Simulation summary

formula; symmetry; system; experimental value; method; remark; result
ordered Cd0.5Zn0.5Se(100) slab; P-4m2, no. 115; -; -; band alignment in G0W0 (on r2SCAN's bands); -; "IP (G0W0) 6.76 eV; one-shot GW electron affinity at the most stable facet 4.64 eV"
Li3CaAg2(100) slab; C2/m, no. 12; slab: large; -; learned potential, on a structure that it relaxed and DFT didn't; -; "ML-potential ΔE_ads(H2O) on the ML-relaxed, not DFT-relaxed, structure -0.73 eV; ML-potential ΔE_ads(NH3) on the ML-relaxed, not DFT-relaxed, structure -0.74 eV; E_ads(H2O) − E_ads(NH3) (MLIP energies, MLIP-relaxed geometry, no DFT relaxation) 0.009 eV"
AgAlP2S6; C2; -; -; HSE06 hybrid DFT; -; theoretical lowest direct bandgap 3.18 eV
ZnGe3Nb2O9; Cm, no. 8; -; -; r2SCAN meta-GGA; -; "density 5.06 g/cm³; formation energy with respect to competing phases 143 meV/atom; E_coh per atom 5.40 eV atom⁻¹"
MnAl7W12O48; P1, no. 1; -; -; HSE06 hybrid DFT; -; theoretical energy band gap 3.2 eV
half-Heusler NbRuSb; F-43m; -; -; G0W0 with spin-orbit coupling; -; theoretical energy band gap 0.6 eV
ordered Cd0.8Zn0.2Te; I-4, no. 82; -; Cd0.8Zn0.2Te (alloy, F-43m): optical gap = 1.57 eV (300 K, transmission cut-on energy, optical transmission); r2SCAN+rVV10; -; theoretical energy band gap 1.3 eV
Rh2Si(110) slab; I4/mcm, no. 140; -; -; r2SCAN meta-GGA; -; surface energy per unit area 2.1 J/m²
Y2Hf2N3(01-18) slab; R-3m, no. 166; -; -; r2SCAN+rVV10; -; work function 2.8 eV
beta-hafnium nitride iodide; -; -; -; optB86b-vdW; -; "density 8.58 g/cm³; formation energy with respect to competing phases 22 meV/atom"
Ag4TeO5; C2/c; -; -; r2SCAN meta-GGA; -; minimum site-exchange energy of two unlike atoms 2.36 eV
In3AsSe6; Pm, no. 6; -; -; DD-RSH-CAM with spin-orbit coupling; -; theoretical energy band gap 0.8 eV
Zr2Ta3Si4; P21/c, no. 14; -; -; r2SCAN meta-GGA; -; "surface energy of the most stable facet and termination 1.99 J/m²; electron work function for the energetically most favorable surface orientation and termination 4.67 eV"
ordered Hf0.5Zr0.5O2; P-4m2, no. 115; -; -; r2SCAN meta-GGA; -; "hole polaron level depth (ε_pol − E_VBM) 2.46 eV; self-trapping energy E_ST of a hole 0.705 eV"
ordered BeGeAs0.5P1.5; C2, no. 5; interstitial Na (Na_i); -; a hydrogen-like model (on r2SCAN's band mass); a hydrogen-like estimate; "depth of the defect donor level below the conduction band edge (DD-RSH-CAM functional) 0.04 eV; depth of the deepest CTL from the closest band edge (DD-RSH-CAM functional) 0.04 eV"
La2Pt3GaSi4(101) slab; Ibam, no. 72; -; -; r2SCAN meta-GGA; on (101), S next to Ga and La, H to La and Pt; r2SCAN final-state (FS) energy of H2S split into neighbouring adsorbates -1.44 eV
BaMg2Sb2; P-3m1, no. 164; -; density = 4.47 g/cm³ (Al2CaSi2 type, X-ray density); r2SCAN+rVV10; -; "density 4.44 g/cm³; formation energy with respect to competing phases -94 meV/atom; E_coh per atom 3.25 eV atom⁻¹"
Y2Au3Al5; Ibam, no. 72; -; -; r2SCAN meta-GGA; -; volume 19 Å³ per atom
TbTa2Os2; I4/mmm, no. 139; Cu in dilute solid solution; -; DFT (PBEsol); -; "copper heat of solution 0.84 eV; enthalpy of solution of Cu at saturation 1.15 eV; ΔV per Cu atom -2.6 Å^3; solution enthalpy difference (at saturation minus from the element) 0.31 eV"
sodium tellurate; Pbcn, no. 60; -; volume = 13.22 Å³/atom (diffraction); r2SCAN meta-GGA; -; volume 13 Å³ per atom
UTi3Tc4(112) slab; Pmmm, no. 47; -; -; r2SCAN meta-GGA; -; surface energy per unit area 2.2 J/m²
Ba2Mn(AsO4)2; P21/c; -; -; r2SCAN+U; -; "maximum local magnetic moment 4.21 Bohr magnetons; μ_0M 0.00 T; energy of the lowest non-ferromagnetic order relative to the ferromagnetic state -2 meV per magnetic atom"
BaAg2SnS4; I222, no. 23; -; -; a calculation of effective masses (r2SCAN on HSE06's structure, without spin-orbit coupling); -; "average effective mass of holes 0.52 m_e; m_h* along the lightest direction 0.39 m_e; m_h* along the heaviest direction 0.87 m_e; hole DOS mass 0.53 m_e; energy separation between the highest and second-highest valence bands at the VBM k-point 1.68 eV; smallest energy separation to the next band among states near the valence band maximum 1.55 eV"
CaMg3O4; Cmmm; (201) surface; -; r2SCAN meta-GGA; -; ionization potential 4.9 eV
Cu3Au-type ZrIr3; -; -; -; r2SCAN meta-GGA; -; "shear elastic modulus 165 GPa; elastic modulus 416 GPa"
Gd2Mo3O12; C2/c; (11-1) surface, atoms: as cut, against: GaAs; -; r2SCAN meta-GGA; -; "semi-local DFT ionization potential (IP) 9.79 eV; electron affinity χ from a semilocal functional 6.17 eV; conduction band offset relative to GaAs (semilocal DFT) -2.01 eV; semilocal valence band offset (hole barrier) from GaAs 4.68 eV; lowest charge injection barrier from GaAs with no hybrid-functional correction -2.01 eV"
BaNd2O4; Pnma, no. 62; -; -; r2SCAN meta-GGA; without LO-TO splitting; ω_max(Γ) 562 cm⁻¹
jacutingaite (HgPt2Se3); -; -; -; r2SCAN+rVV10; -; bulk modulus 71 GPa
Eu7GdEr8Te16; R-3m, no. 166; -; -; r2SCAN+rVV10; -; "density 7.89 g/cm³; formation energy with respect to competing phases 5 meV/atom; electronic DOS g(E_F) 0.43 per eV per atom"
Zr2Pd9Hg; P4/mmm, no. 123; -; -; r2SCAN meta-GGA; -; "density 11.53 g/cm³; formation energy with respect to competing phases -11 meV/atom; E_coh per atom 4.72 eV atom⁻¹; electronic DOS g(E_F) 0.27 per eV per atom"
MnMoN2; Pbcm, no. 57; -; -; r2SCAN meta-GGA; -; volume 10 Å³ per atom
CdIn4P4Se; R3m, no. 160; -; -; r2SCAN+rVV10; -; "density 4.94 g/cm³; formation energy with respect to competing phases 11 meV/atom; E_coh per atom 3.30 eV atom⁻¹"